WN (P63/mmc) / DFT (PBEsol) / bulk elastic modulus 413 GPa [measured: WN (P-6m2): bulk modulus = 342 GPa (powder, hydrostatic volume compression)]
chromium iodide (CrI2) (P21), uniaxial [100] strain of -2% / PBE+D3(BJ) / lattice constant a 3.791 angstrom / unit-cell parameter b 13.37 angstrom / lattice constant c 4.128 angstrom / theoretical density 5.438 g cm⁻³ / average nearest-neighbour interatomic distance 2.715 angstrom / minimum first-shell coordination distance d_min of Cr 2.715 angstrom [measured: unstrained CrI2 (phase not stated): density = 5.1 g/cm³ (298 K)]
magnesium zinc oxide (Mg2ZnO3) (P-3m1), uniaxial [0001] strain of -1.5% / PBEsol+D3(BJ) / elastic strain energy 1.959 meV atom⁻¹ / longitudinal stress in uniaxial tension (+) or compression (−) -4.509 GPa
4H-SiC, uniaxial [0001] strain of +3%, laterally clamped / GW (G₀W₀@PBE) / calculated energy band gap 2.85 eV [measured: unstrained SiC (4H, P63mc): band gap = 3.26 eV (indirect)]
Al3B3N5P (P3m1) / r2SCAN+rVV10 / lattice constant a 2.774 angstrom / lattice constant c 17.03 angstrom / theoretical density 3.136 g cm⁻³ / average nearest-neighbour interatomic distance 1.701 angstrom
Sr2Na2CS (P-6) / optB88-vdW (remark: doubtful: it includes the strain energy of another functional's geometry) / formation energy from the elements -0.38 eV per atom
niobium vanadium nitride (Nb2VN3) (P-6m2) / DFT (PBE) / mean atomic volume 10.2 Å³ per atom
CsBiZr2O6 (P4/mmm) / DFT (PBE) / formation energy from the elements -2.42 eV per atom
cadmium lead telluride (Cd5PbTe6) (C2/m) / r2SCAN meta-GGA / theoretical density 7.294 g cm⁻³ / average nearest-neighbour interatomic distance 3.037 angstrom / lattice constant a 22.59 angstrom / unit-cell parameter b 4.353 angstrom / lattice constant c 7.530 angstrom / angle β between the conventional lattice vectors a and c 109.3 degrees
Ru6Ir intermetallic (P-3m1), (10-10) in-plane biaxial strain of +1.6% / r2SCAN meta-GGA / lattice constant c 30.52 angstrom / theoretical density 13.58 g cm⁻³ / average nearest-neighbour interatomic distance 2.664 angstrom / minimum first-shell coordination distance d_min of Ru 2.632 angstrom / longest Ru bond length in the first coordination shell 2.754 angstrom / strain along the (10-10) plane normal -1.033 %
LaCu2 intermetallic (P6/mmm), at 1 gigapascals / DFT (PBE) / mean atomic volume 20.7 Å³ per atom [measured: LaCu2 (P6/mmm) at ambient pressure: volume = 20.76 Å³/atom (diffraction)]
Pt3PdSe3Te (Pm), in the PdPt3S3Te lattice / DFT (PBEsol) / lowest zone-center optical phonon frequency (negative if imaginary) -29.14 1/cm
gallium aluminum arsenide (Ga2AlAs3) (P3m1), ε_biax = -2.4% in the (10-10) plane, all other strains zero / PBE+D4 / elastic strain energy 15.10 meV atom⁻¹ / average of the two in-plane principal stresses (tension taken as positive) -4.663 GPa
KScHf2O6 (Amm2) / AM05 (remark: doubtful) / effective mass of electrons 1.85 m_e
B2 LiCl / PET-OMAD-S+D3(BJ) (machine-learned potential) / energy relative to the rock-salt phase 282.1 meV atom⁻¹
HfPdSi4 (Amm2), at 4 GPa / PET-OMat-S (machine-learned potential) / mean atomic volume 15.0 Å³ per atom